DFT results

tetragonal SrZn₃Ga in I4mm, gallium-site tin, on 1 of 5 sublattice sites / GAM / average DOS within approximately ±0.4 eV of the Fermi level 0.464 states/eV per atom
tetragonal Ba₂Zn₄In₃Sn in P4̄m2, zinc-site aluminum (site 2 of 3), on 1 of 16 sublattice sites / HSE / average DOS within approximately ±0.4 eV of the Fermi level 0.352 states/eV per atom
tetragonal Cu₃SbTe₄ in I4̄2m / MS1 / average DOS within approximately ±0.4 eV of the Fermi level 0.364 states/eV per atom
rhombohedral Nb₇Pt in R3̄m, neutral niobium monovacancy (site 2 of 3), 32-atom supercell / N12 / average DOS within approximately ±0.4 eV of the Fermi level 0.936 states/eV per atom
tetragonal TaRu₂Pt in P4/mmm, neutral tantalum monovacancy, 32-atom supercell / r²SCAN / average DOS within approximately ±0.4 eV of the Fermi level 0.863 states/eV per atom
hexagonal CaRu₆P₄ in P6̄m2 / HSE / average DOS within approximately ±0.4 eV of the Fermi level 0.342 states/eV per atom
Ni in Fm-3m / HISS / average DOS within approximately ±0.4 eV of the Fermi level 0.645 states/eV per atom / spin polarisation near the Fermi level -78.51 % / maximum local spin moment 0.965 μ_B [measured: ordered moment = 0.62 μB (for Ni, neutron scattering)]
tetragonal Zr₄NiGa in I422, neutral gallium antisite on the nickel site, 24-atom supercell / GAM / average DOS within approximately ±0.4 eV of the Fermi level 1.176 states/eV per atom
rock-salt InAs in Fm-3m, Ge substituting for In, 1 in 16 / GGA-PBEsol / average DOS within approximately ±0.4 eV of the Fermi level 0.533 states/eV per atom
triclinic SrPt₂In₂ in P1̄, indium-site lead (4-fold site), on 1 of 12 sublattice sites / r²SCAN / average DOS within approximately ±0.4 eV of the Fermi level 0.443 states/eV per atom
orthorhombic PtGe₂ (platinum digermanide) in Pnnm, (110) surface plane, 8.5-Å-thick slab / GGA-PBEsol / average DOS within approximately ±0.4 eV of the Fermi level 0.374 states/eV per atom
U2Fe2Sn in P4/mbm, In substituting for Sn, 16.7% In / r²SCAN (remark: doubtful: the average over energy may be far from the value at the Fermi level itself, and can even change the other way) / average DOS within approximately ±0.4 eV of the Fermi level 1.158 states/eV per atom
trigonal Ag₃O in P3̄1m / GGA-PBEsol / average DOS within approximately ±0.4 eV of the Fermi level 0.220 states/eV per atom
tetragonal Ca₈PdAu₅ in I4̄, neutral nitrogen interstitial, 28-atom supercell / optB86b-vdW / average DOS within approximately ±0.4 eV of the Fermi level 0.523 states/eV per atom
tetragonal La₈Ir₅Ni in I4̄, neutral iridium monovacancy (site 1 of 2), 28-atom supercell / r2SCAN+rVV10 / average DOS within approximately ±0.4 eV of the Fermi level 0.612 states/eV per atom
trigonal Ti₂TaAlC₂ in P3̄m1, aluminum-site cadmium, x_Cd = 25% / SCAN / average DOS within approximately ±0.4 eV of the Fermi level 0.358 states/eV per atom